Simulation summary

r²SCAN+rVV10 predicts that CaLa2CBi (P4/mmm) has an absorptive part ε_2 of the interband dielectric function averaged from 800 to 2500 nm of 11.
r²SCAN+rVV10 shifted to the HSE06 gap predicts that tetragonal Cs2TcI5Cl (No. 107) has a static refractive index n(0) of 2.23, an ε_∞ of 4.96, an index of refraction at 589 nm of 2.68, a birefringence Δn at long wavelengths of 0.131, a refractive-index anisotropy at 589 nm of 0.321 and a direct absorption onset at α = 1 μm⁻¹ of 2.05 eV.
r2SCAN meta-GGA gives cubic Zr-Co-Rh-Ga compound ZrCoRhGa (No. 216) (remark: metallic, and in good metals electrons carry most of the heat) a bulk modulus divided by modulus of rigidity of 2.53, a P-wave velocity V_P of 5.45 km/s, a transverse sound velocity of 2.77 km/s, an average sound speed v_avg of 3.10 km/s, a Debye temperature (Θ_D) of 376 K and a minimal lattice thermal conductivity (k_min) of 1.0 W/(m·K).
r²SCAN+rVV10 predicts that Au4Br3Cl (Cmm2) has a ⟨V_Bader⟩(Au) of 23.1 Å3, a ⟨V_Bader⟩(Br) of 31.0 Å3 and a ⟨V_Bader⟩(Cl) of 26.2 Å3.
r2SCAN meta-GGA gives orthorhombic Pt-Ag-Au compound Pt2Ag3Au3 (No. 71) an Im ε_inter at ħω = 3 eV of 8.9 and an Im ε_inter at ħω = 5 eV of 4.9.
r2SCAN meta-GGA gives hexagonal Ta4ZnSiC2 (No. 187) a C-site V_zz of 0.05 ×10²¹ V/m² and a (V_xx − V_yy)/V_zz at the C site of 0.00.
r2SCAN meta-GGA gives orthorhombic Ba-Pd-Zn compound Ba2PdZn3 (No. 69) a spectral width of the indefinite-permittivity range of 0.00 eV and an absorptive part ε_2 of the interband dielectric function averaged from 800 to 2500 nm of 32.
r²SCAN+U predicts that tetragonal Sr3Mn2O6 (strontium manganese oxide) (No. 139) has a bulk elastic modulus of 128 GPa.
r2SCAN meta-GGA predicts that Rb2KCdF6 (P21/c) has a F 2p orbital occupancy per atom of 5.7 and an occupied F 2p band center relative to the Fermi level of -1.57 eV.
r²SCAN+rVV10 gives triclinic NH4NiMoSe4 (No. 1) a closest N–H contact distance of 1.03 angstrom, a closest Ni–Se contact distance of 2.32 angstrom and a closest Mo–Se contact distance of 2.33 angstrom.
r²SCAN shifted to the HSE06 gap predicts that monoclinic AgTaF6 (silver tantalum fluoride) (No. 12) has a direct absorption onset at α = 1 μm⁻¹ of 5.57 eV, a calculated optical absorption onset relative to E_g of 0.11 eV, a direct absorption onset at α = 10 μm⁻¹ of 5.68 eV, an absorption coefficient at 589 nm from direct transitions of 0.00 per μm and an ideal solar cell efficiency for a 0.5 μm thick absorber with direct absorption only of 0.0 %.
r2SCAN meta-GGA predicts that tetragonal Pt12ZnSb3 (platinum zinc antimonide) (No. 123) has a reflectance at 450 nm of 62 %, a reflectance at 550 nm of 62 %, a reflectance at 633 nm of 56 % and a reflectance at 650 nm of 56 %.
r2SCAN meta-GGA gives monoclinic Mg-Ni-In compound MgNiIn3 (No. 11) (remark: metallic, and in good metals electrons carry most of the heat) a bulk modulus divided by modulus of rigidity of 2.79, a P-wave velocity V_P of 3.74 km/s, a transverse sound velocity of 1.84 km/s, an average sound speed v_avg of 2.07 km/s, a Debye temperature (Θ_D) of 224 K and a minimal lattice thermal conductivity (k_min) of 0.55 W/(m·K).
r2SCAN meta-GGA predicts that trigonal Ni10ZnP3 (nickel zinc phosphide) (No. 164) has a cell volume per atom of 11 A^3/atom. When it is measured, the volume is 11.34 Å³/atom (diffraction).
r²SCAN+rVV10 shifted to the HSE06 gap gives NaBaAsS3 (P21/c) a static refractive index n(0) of 2.25, an ε_∞ of 5.07, an index of refraction at 589 nm of 2.38, a birefringence Δn at long wavelengths of 0.198, a refractive-index anisotropy at 589 nm of 0.240 and a direct absorption onset at α = 1 μm⁻¹ of 2.90 eV.
r2SCAN meta-GGA predicts that A15 V3Ir has an E_form of -0.6 eV per atom.
r2SCAN meta-GGA gives tetragonal Ti-Ni-Sn compound TiNi14Sn (No. 123) a ⟨V_Bader⟩(Ti) of 9.0 Å3, a ⟨V_Bader⟩(Ni) of 11.2 Å3 and a ⟨V_Bader⟩(Sn) of 14.2 Å3.
r2SCAN meta-GGA gives CaRh6SiSb3 (P-6m2) an E_form of -0.7 eV per atom.
r2SCAN meta-GGA gives tetragonal Ag-Rh-In compound Ag2RhIn (No. 123) an absorptive part ε_2 of the interband dielectric function averaged from 800 to 2500 nm of 35.
r2SCAN meta-GGA predicts that cubic Ba4SrNb3O12 (barium strontium niobium oxide) (No. 229) has an unscreened Drude plasma energy of 1.58 eV, a lowest volume plasmon energy E_p of 0.76 eV, a width of the transparent region above the plasmon frequency of 0.37 eV, a solar energy absorption of an opaque layer of 86 %, a daylight transmittance of a 10 nm film of 95 % and an absorptive part ε_2 of the interband dielectric function averaged from 800 to 2500 nm of 0.59.
r2SCAN meta-GGA predicts that tetragonal Hf-Mo-Ir compound Hf4MoIr3 (No. 139) has a Fermi-level density of states g(E_F) in the presence of SOC of 0.35 per eV per atom.
r2SCAN meta-GGA gives monoclinic Hf4GeAs7 (No. 6) an E_form of -0.8 eV per atom.
r2SCAN meta-GGA predicts that tetragonal BaRhSi3 (barium rhodium silicide) (No. 107) has a Ba 5p orbital occupancy per atom of 5.9, an occupied Ba 5p band center relative to the Fermi level of -12.77 eV, a Rh 4d orbital occupancy per atom of 8.5, an occupied Rh 4d band center relative to the Fermi level of -2.76 eV, a Si 3p orbital occupancy per atom of 2.9 and an occupied Si 3p band center relative to the Fermi level of -3.27 eV.
r²SCAN+rVV10 gives C10H10N4O8U (P-1) a U 6d orbital occupancy per atom of 1.8, a uranium 6d band centre (filled states only, valence band top at zero) of -3.51 eV, a U 5f orbital occupancy per atom of 2.6, a uranium 5f band centre (filled states only, valence band top at zero) of -1.88 eV, a C 2p orbital occupancy per atom of 2.5 and a carbon 2p band centre (filled states only, valence band top at zero) of -5.31 eV.
r2SCAN meta-GGA gives monoclinic Sc(O2)(PO4) (No. 14) an O–O nearest-neighbor distance of 1.20 angstrom, a closest P–O contact distance of 1.53 angstrom and a closest Sc–O contact distance of 1.95 angstrom.
r²SCAN+U+rVV10 gives Hg3CrO2F6 (R-3m) a calculated minimum direct band gap of 0.07 eV and a bandgap calculated with spin–orbit coupling (SOC) of 0.07 eV.
r2SCAN meta-GGA gives La2NiIr3 (R-3m) a Bader partial charge averaged over La sites of 1.41 e, a Bader partial charge averaged over Ni sites of -0.11 e and a Bader partial charge averaged over Ir sites of -0.91 e.
r2SCAN meta-GGA gives rhombohedral La-Rh-Pd-Al compound LaRhPd2Al4 (No. 166) an E_form of -0.9 eV per atom.
r²SCAN+rVV10 predicts that rhombohedral PuIClF (No. 160) has a saturation magnetic polarisation J_s of 0.56 T.
r2SCAN meta-GGA predicts that triclinic CrTiO4(SO4) (No. 1) has a closest S–O contact distance of 1.42 angstrom, a closest Cr–O contact distance of 1.55 angstrom and a closest Ti–O contact distance of 1.87 angstrom.
r²SCAN+rVV10 predicts that C10H12BN3O2 (Pc) has a C 2p orbital occupancy per atom of 2.8, a carbon 2p band centre (filled states only, valence band top at zero) of -4.62 eV, a H 1s orbital occupancy per atom of 0.6, a hydrogen 1s band centre (filled states only, valence band top at zero) of -5.55 eV, a B 2p orbital occupancy per atom of 1.5 and a boron 2p band centre (filled states only, valence band top at zero) of -5.08 eV.
r²SCAN+rVV10 gives rhombohedral Cs4Y3USe8 (cesium yttrium uranium selenide) (No. 166) an Y-site V_zz of 1.57 ×10²¹ V/m² and a (V_xx − V_yy)/V_zz at the Y site of 0.28.